Simulation summary

crystal & symmetry & system & theory & calculated minimum direct energy gap [eV] & experiment \\
\hline
cubic aluminium nitride & F-43m & (1 1 0) slab, 13.9 Å film & DFT-HSE06 & 4.101 & AlN (F-43m): smallest direct gap 5.93 eV (film, spectroscopic ellipsometry) \\
monoclinic sodium hexachloroniobate(V) & P21/c & - & DFT-PBE & 2.200 & - \\
LiYS2 & R-3m & (11-20) surface, 3.9 Å film & HSE06@PBE & 4.278 & - \\
orthorhombic ordered Cd0.5Zn0.5Se & Pmc21 & - & DFT (LDA) & 0.703 & Cd0.5Zn0.5Se (alloy, F-43m): band gap 2.1 eV (experimental value quoted from Adachi's 2009 compilation) \\